Measurements on Al0.5In0.5P (alloy, F-43m) find a smallest direct gap of 2.69 eV (film, 5 K). When the (11-20) surface of CuPt-ordered InAlP2 [R3m] (4.0 Å film) is calculated with HSE06@PBE, the computed electronic band gap is 2.8 eV.
We ran PW91 on the (111) surface of fluorite-type CoSi2 [Fm-3m] (6.1 Å film) and found that its computed electronic band gap is 0.0 eV.
When ordered In0.5Al0.5Sb [R3m] is calculated with HSE06@PBE, the computed electronic band gap is 1.3 eV.
When Mg4Al3In [R-3m] is calculated with PBEsol, the computed electronic band gap is 0.0 eV.
When ordered Sb2Se0.5Te2.5 [C2/m] is calculated with r2SCAN (remark: doubtful: the gap is so narrow that the bands may be crossed or inverted), the computed electronic band gap is 0.1 eV.
We ran PBEsol on the (11-20) surface of Mo2Co2NiSi4 [P3m1] (film 5.6 angstroms in thickness) and found that its computed electronic band gap is 0.0 eV.
We ran PBEsol on CoPd2Ni2 [I4mm] and found that its computed electronic band gap is 0.0 eV.
Experimentally, Co (Fm-3m) has a band gap of 0 eV (A1, metallic, no gap). When β-Co is calculated with rev-vdW-DF2, the computed electronic band gap is 0.0 eV.
As measured, bulk Si3N4 (amorphous) has a band gap of 5.0 eV (stoichiometric). We ran HSE06@PBE on the (0001) surface of beta-Si3N4 (film 5.8 angstroms in thickness) and found that its computed electronic band gap is 3.7 eV.
In experiments on bulk MgF2 (P42/mnm), the band gap is 12.0 eV. We ran PBE0@PBE on the (001) surface of PdF2-type MgF2 (film 10.0 angstroms in thickness) and found that its computed electronic band gap is 8.4 eV.
Measurements on MgO (Fm-3m) find a band gap of 7.8 eV (rock-salt, approximate). We ran HSE06@PBE on MgO [Fm-3m] and found that its computed electronic band gap is 6.9 eV.
When a (110) film of InN (about 11 Å thick, with Al for the outermost In) is calculated with LAK, the computed electronic band gap is 0.8 eV.
We ran PBE+D3 on Mg8S6TeSe [Pm] and found that its computed electronic band gap is 2.1 eV.
When MgZnSi2P3N [P1] is calculated with HSE06, the computed electronic band gap is 2.3 eV.
We ran PBEsol on a two-dimensional structure of TiWTe3S and found that its computed electronic band gap is 0.0 eV.
When BaReH9 [P63/mmc] is calculated with r2SCAN, the computed electronic band gap is 4.2 eV.